Computed values

formula & space group & case & method & remark & result & expt. \\
\hline
ordered In$_{0.5}$Ga$_{0.25}$Al$_{0.25}$Sb$_{0.75}$As$_{0.25}$ & P1, triclinic & +2% biaxial strain in the (001) plane & HSE06 & - & calculated smallest direct gap 0.572 eV; energy relative to the unstrained cell 5.832 meV/atom; mean in-plane stress, positive in tension 1.541 GPa & - \\
V6SiAs & Pm-3 & - & LAK & - & volume 13 Å³/atom & - \\
copper tin telluride Cu$_{2}$SnTe$_{3}$ & Imm2, orthorhombic & +3% biaxial strain in the (010) plane & HSE06 & - & energy relative to the unstrained cell 14.78 meV/atom; mean in-plane stress, positive in tension 2.612 GPa & - \\
silver mercury indium selenide AgHg$_{2}$InSe$_{4}$ & I$\bar{4}$2m, tetragonal & -2% biaxial strain in the (001) plane & SCAN+rVV10 & - & energy relative to the unstrained cell 2.907 meV/atom; mean in-plane stress, positive in tension -0.826 GPa & - \\
Mo$_{3}$Cr intermetallic & Immm, orthorhombic & - & HSE06 & without LO-TO splitting & top optical phonon 313 cm-1 & - \\
fluorite-type Ga$_{2}$Pt & Fm$\bar{3}$m, cubic & -1% uniaxial strain along [001] & HSE06 & without LO-TO splitting & top optical phonon 172 cm-1 & - \\
YAuAgMg intermetallic & F$\bar{4}$3m, cubic & - & PET-OMat-S (machine-learned potential) & - & bulk modulus 71 GPa & - \\
zinc-blende BP & F-43m & -1% uniaxial strain along [110] & BLYP & - & energy relative to the unstrained cell 1.402 meV/atom; uniaxial stress, positive in tension -3.723 GPa & - \\
LaPO3 & R3m & - & AM05 & doubtful: it includes the strain energy of another functional's geometry & energy of formation -2.6 eV/atom & - \\
Pd$_{5}$In intermetallic & P4/mmm, tetragonal & - & r2SCAN & - & calculated band gap 0.0 eV & - \\
LiSnP & R-3m & - & SevenNet-0 (machine-learned potential) & without LO-TO splitting & top optical phonon 350 cm-1 & - \\
Mg4InGaSb2N8 & Pm & - & r2SCAN & - & volume 13 Å³/atom & - \\
ordered In$_{0.75}$Ga$_{0.25}$Se$_{0.75}$S$_{0.25}$ & R3m, rhombohedral & +3% shear strain between [1-100] and [0001] & rVV10 & without LO-TO splitting & top optical phonon 255 cm-1 & - \\
MgPt$_{2}$Ga intermetallic & P4/mmm, tetragonal & - & r2SCAN & - & density of states within about 0.2 eV of the Fermi level 0.203 states/eV per atom; mean Fermi velocity 11.56 10⁵ m/s; shear modulus (Hill average) 69.76 GPa; Young's modulus (Hill average) 184.2 GPa; elastic constant C11 247.4 GPa; elastic constant C12 138.2 GPa & - \\
MgSc$_{3}$Pt$_{2}$ intermetallic & P4/mmm, tetragonal & - & r2SCAN & - & lowest optical phonon at the zone centre (negative if imaginary) 65.04 cm⁻¹ & - \\
CaCu$_{2}$Ga$_{3}$ intermetallic & P6/mmm, hexagonal & - & PBEsol & - & volume 16 Å³/atom & - \\
Au$_{3}$Cu intermetallic & I4/mmm, tetragonal & - & optB88-vdW & - & volume 17 Å³/atom & Au3Cu (Pm-3m): volume = 15.76 Å³/atom (diffraction) \\
zinc titanium nitride ZnTiN$_{2}$ & I$\bar{4}$2d, tetragonal & +1.5% biaxial strain in the (001) plane & PET-OMat-S (machine-learned potential) & - & volume 12 Å³/atom & - \\
radium lutetium bismuth oxide Ra$_{2}$LuBiO$_{6}$ & C2/m, monoclinic & on the lattice of Ra2LaBiO6 & HSE06 & - & calculated smallest direct gap 2.328 eV & - \\
Sc2NiSb & Amm2 & - & PET-OMat-S (machine-learned potential) & - & volume 20 Å³/atom & - \\
KYS2 & R-3m & +1% biaxial strain in the (11-20) plane & HSE06 & without LO-TO splitting & top optical phonon 270 cm-1 & - \\
titanium tin platinum sulfide TiSnPtS$_{6}$ & P3m1, trigonal & - & r2SCAN-L & doubtful: it includes the strain energy of another functional's geometry & energy of formation -0.8 eV/atom & - \\
yttrium scandium aluminum nitride Y$_{2}$Sc$_{2}$AlN$_{5}$ & R3m, rhombohedral & +2% uniaxial strain along [1-100] & PBEsol & - & volume 12 Å³/atom & - \\
gallium niobium oxide GaNbO$_{4}$ & P2$_{1}$2$_{1}$2, orthorhombic & - & MS1 & - & volume 11 Å³/atom & GaNbO4 (C2): volume = 12.59 Å³/atom (diffraction) \\